Simulation summary

With DFT (LDA), we obtain for CH3Cl3Sn (Pnma) (at 4 GPa) a reciprocal of the direction-averaged inverse hole effective mass of 1.411 m_0. Calculations on AgSbSn (R-3m) with DFT-PBEsol yield a volume of 25.3 Å^3/atom. Calculations on Ni3Tl2Se2 (R-3m) with r2SCAN+rVV10 yield a volume of 18.0 Å^3/atom. With DFT-PBEsol, we obtain for Co3Zn2B2 (Cmmm) (spins alternating (100) planes) a magnetization M of 0.00 μB/atom. With DFT-r2SCAN, we obtain for B2 scandium monoantimonide a density of states within about 0.2 eV of the Fermi energy of 1.001 states/eV per atom and a mean Fermi speed of 3.193 10⁵ m/s. Calculations on AgNi2VS4 (P-42m) (+1% biaxial strain in the (001) plane) with DFT-PBEsol yield an electron spin polarization in an energy window around E_F of -44.97 %, a maximum local spin moment of 0.493 μB, a magnetocrystalline anisotropy energy (positive for an easy axis) of 0.017 meV/atom, an E_MCA/V (easy axis positive) of 0.136 MJ/m³, an orbital moment m_orb of the most strongly magnetic element of 0.055 μB and a strain energy of 1.254 meV/atom. Calculations on Ni4Sn (R-3m) with DFT-PBEsol yield a crystal density of 9.030 g/cm³, an average nearest-neighbour interatomic distance of 2.469 Å, a lattice constant a of 2.796 Å, a c-axis length of 28.81 Å and a Ni-site bond distance averaged over the first neighbor shell of 2.586 Å. With DFT-HSE06, we obtain for Sc2FeZn4Ge2 (I4/mmm) (no spin) (remark: doubtful: it includes the strain energy of another functional's geometry) an energy relative to the ferromagnetically initialized state of 1765 meV per Fe atom. With MACE-MPA-0 (machine-learned potential), we obtain for In2Al2PAs3 (Cmm2) (+3% biaxial strain in the (001) plane) a volume of 26.1 Å^3/atom. Calculations on C18H10Cl2Sb2 (P2_1/c) with HSE06+D3 yield a Sb-site bond distance averaged over the first neighbor shell of 1.732 Å. Calculations on BaMg5Au2 (Immm) with DFT-r2SCAN yield a lattice constant a of 4.371 Å, a lattice constant b of 8.238 Å, a c-axis length of 10.95 Å, a crystal density of 5.499 g/cm³ and an average nearest-neighbour interatomic distance of 2.840 Å. With PBEsol+DMFT, we obtain for ordered TiP0.5Sb0.5 (P6_3/mmc) a long-time d-shell moment in the paramagnet (maximum over sites) of 0.096 μB, a largest unscreened (instantaneous) d-shell local moment of 1.629 μB and a quasiparticle mass enhancement factor m*/m_b of 1.168. With DFT-r2SCAN, we obtain for Si13C (Imm2) a distance from silicon to the furthest atom in its first coordination sphere of 2.376 Å. With DFT-PBEsol, we obtain for NaBaP (F-43m) a lowest Γ-point phonon frequency excluding acoustic modes (imaginary reported as negative) of 142.8 cm^-1, a strong optical absorption onset E_onset at 10 μm⁻¹ of 1.917 eV, a reflectance R at λ = 589 nm of 30.78 %, a refractive index at a wavelength of 589 nm of 3.369, a k at 589 nm of 0.616 and a refractive index at a wavelength of 193 nm of 1.022. With DFT-PBEsol, we obtain for rhombohedral BaTiO3 (R3m) a volume of 12.8 Å^3/atom. In experiments on BaTiO3 (R3m), the volume is 12.84 Å³/atom (diffraction). Calculations on ZrMoSe4 (Cm) with HSE06+D3(BJ) yield a volume of 20.7 Å^3/atom.